Simulation summary

Q: What does BEEF-vdW give for a phosphorus dopant on an oxygen site (P(O)) (site 2 of 2) in rhombohedral Bi1 La3 O6 (R-3) (1/24 substitution) (remark: doubtful: it includes the strain energy of another functional's geometry)?
A: The energy of substitution is 5.22 eV.

Q: What does BLYP+D3 give for a tin dopant on an antimony site (Sn(Sb)) (site 1 of 3) in trigonal Ga1 In5 P3 Sb3 (P3m1) (1/9 substitution) (remark: doubtful)?
A: The net μ_spin per cell is 0.408 μ_B and the largest local spin magnetic moment μ_spin is 0.094 μ_B.

In the lab, B1 Ir6 Sc2 (Fm-3m) shows a = 7.965 Å (ordered double perovskite boride (boron-vacancy ordered, K2PtCl6-type arrangement), X-ray diffraction).
Q: What does r²SCAN give for cubic B1 Ir6 Sc2 (Fm-3m)?
A: The lattice constant a is 8.011 Å, the density ρ is 16.20 g cm⁻³, the average nearest-neighbor distance is 2.243 Å and the shortest interatomic contact is 2.075 Å.

Q: What does HSE give for monoclinic Br2 Cl4 Cs2 Hf1 (C2/m)?
A: The calculated minimum direct energy gap is 5.091 eV.

Q: What does GGA-PBEsol give for monoclinic Co3 Fe3 Ni1 Pt1 (C2/m)?
A: The bulk modulus B_0 is 219 GPa.

Q: What does r²SCAN give for a (010)-oriented surface of orthorhombic Au2 S4 Sn1 Sr1 (I222) (thickness t = 11.4 Å)?
A: The calculated minimum direct energy gap is 1.716 eV.

Q: What does GGA-PBEsol give for a (10-10) film of La3IrNi2Zn3 (about 12 Å thick (on the ordered crystal's own axes), with Pr for the outermost La)?
A: The average nearest-neighbor distance is 2.675 Å, the separation of the outermost nuclei along the surface normal is 10.90 Å and the nearest-neighbor distance between a substituted site and the rest of the film is 2.687 Å.

Q: What does GGA-PBEsol give for trigonal C1 N1 P2 Ti4 (P-3m1)?
A: The volume per atom is 12.0 A^3/atom.

Task: estimate the DFT-LDA result for tetragonal As1 Fe2 Ni1 (I4/mmm).
Answer: mean density of states in a window of roughly ±0.2 eV centred on E_F 0.507 states/eV per atom, ⟨v_F⟩ 3.733 10⁵ m/s, spin polarisation in the vicinity of the Fermi level -16.19 % and largest local spin magnetic moment μ_spin 2.665 μ_B

Task: estimate the r²SCAN+D3(BJ) result for neutral antisite gallium on the antimony sublattice (Ga(Sb)) in tetragonal Ga1 In2 P1 Sb2 (I-4m2) (30-site supercell).
Answer: calculated gap between the highest occupied and lowest unoccupied levels 0.000 eV

Q: What does WC give for a (110)-oriented surface of tetragonal Br2 Cs1 (I4/mmm) (thickness t = 13.8 Å)?
A: The electron affinity (EA) is 3.57 eV.

Task: estimate the GGA-PBEsol result for a neutral interstitial hydrogen atom (Hᵢ) in tetragonal As1 Np1 S1 (P4/nmm) (pure-element reservoirs, 24-atom supercell).
Answer: formation energy 0.86 eV

Task: estimate the r²SCAN+D3(BJ) result for monoclinic S4 Te2 Ti2 V1 (C2/m).
Answer: average distance from Ti to its 3 nearest neighbors 2.320 Å

Q: What does vdW-DF3-opt1 give for a cadmium dopant on a zinc site (Cd(Zn)) in tetragonal Al3 Ca2 Ga4 Zn1 (P-4m2) (1/4 substitution)?
A: The mean density of states in a window of roughly ±0.4 eV centred on E_F is 0.228 states/eV per atom.

Task: estimate the HSE result for tetragonal Nb5 Ta2 (I4/mmm).
Answer: mean density of states in a window of roughly ±0.4 eV centred on E_F 1.170 states/eV per atom

Q: What does r²SCAN give for Si substituting for Al in D019 YAl3 (P63/mmc) (1 in 18)?
A: The mean density of states in a window of roughly ±0.4 eV centred on E_F is 0.260 states/eV per atom.

Q: What does r²SCAN give for the (11-20) surface of Sc4SnC2Se (P-6m2) (8.5 Å film)?
A: The average nearest-neighbor distance is 2.358 Å, the separation of the film's two opposite outermost atomic planes is 8.078 Å and the shortest interatomic contact is 2.129 Å.

Task: estimate the r²SCAN+SOC result for a (10-10)-oriented surface of hexagonal Ca1 Pb1 Zn1 (P6₃mc) (thickness t = 12.2 Å).
Answer: specific surface energy 1.04 J/m2

Task: estimate the GGA-PBEsol result for a (110)-oriented surface of monoclinic ordered Rb₀.₂Na₀.₈I (C2/m) (thickness t = 8.8 Å).
Answer: specific surface energy 0.22 J/m2

Task: estimate the DFT-LDA result for a (100)-oriented surface of orthorhombic Ca1 N2 Ti1 (Pmmn) (thickness t = 5.4 Å).
Answer: electron affinity (EA) 2.39 eV

As measured, undoped Li2 O6 Te1 Ti1 (Pnn2) has a band gap of 3.67 eV.
Q: What does GGA-PBEsol give for a tantalum dopant on a titanium site (Ta(Ti)) in rhombohedral Li2 O6 Te1 Ti1 (R3) (1/4 substitution)?
A: The calculated width of the largest electronic gap close to E_F is 2.296 eV and the calculated gap between the highest occupied and lowest unoccupied levels is 0.000 eV.

Q: What does HSE give for the (110) surface of AgAuPdSn (F-43m) (9.2 Å film)?
A: The work function is 4.44 eV.

Task: estimate the GGA-PBEsol result for a (10-11)-oriented surface of rhombohedral Cr6 Ti7 (R-3m) (thickness t = 8.2 Å).
Answer: work function 3.87 eV

As measured, bulk Si1 Te1 (amorphous) has an optical gap of 1.24 eV (mobility edge to mobility edge transition, pump-probe reflectivity).
Task: estimate the HSE result for a 2D slab of trigonal Si1 Te1 (P-3m1) (4-layer slab).
Answer: calculated band gap 0.00 eV

Q: What does MACE-MPA-0 (machine-learned potential) give for Y2Ag2SeSTe2 (Cm)?
A: The volume per atom is 27.0 A^3/atom.

Q: What does rev-vdW-DF2 give for rhombohedral Ca1 Ge1 P2 Sn1 (R3m) (remark: doubtful)?
A: The refractive index at 589 nm is 4.677.

Q: What does HISS give for monoclinic Mn1 O4 Ti1 (P2/c) (remark: not the ground state)?
A: The electron band mass is 1.13 m_0.

When undoped Cu2O (Pn-3m) is measured, the band gap is 2.17 eV (300 K, direct).
Q: What does HSE give for Ga substituting for Cu in Cu2O (Pn-3m) (1 in 16)?
A: The calculated width of the largest electronic gap close to E_F is 1.348 eV and the calculated gap between the highest occupied and lowest unoccupied levels is 1.348 eV.

Task: estimate the PBE0 result for tetragonal ordered Mg₀.₆₂₅Cd₀.₃₇₅S (P-4).
Answer: calculated width of the largest electronic gap close to E_F 4.164 eV and calculated gap between the highest occupied and lowest unoccupied levels 4.164 eV

Q: What does HSE give for PtPdAuBi (F-43m) (remark: doubtful)?
A: The mean density of states in a window of roughly ±0.4 eV centred on E_F is 0.306 states/eV per atom.

Task: estimate the r²SCAN result for tetragonal Co2 Hf2 In1 (P4/mbm).
Answer: mean density of states in a window of roughly ±0.2 eV centred on E_F 0.801 states/eV per atom

Experiment gives Cu2 Ge1 S2 Se2 Zn1 (alloy, I-4) a band gap of 1.69 eV (film, external quantum efficiency edge).
Q: What does HSE give for a (010)-oriented surface of orthorhombic Cu2 Ge1 S2 Se2 Zn1 (Pmn2₁) (thickness t = 13.2 Å)?
A: The calculated minimum direct energy gap is 1.784 eV.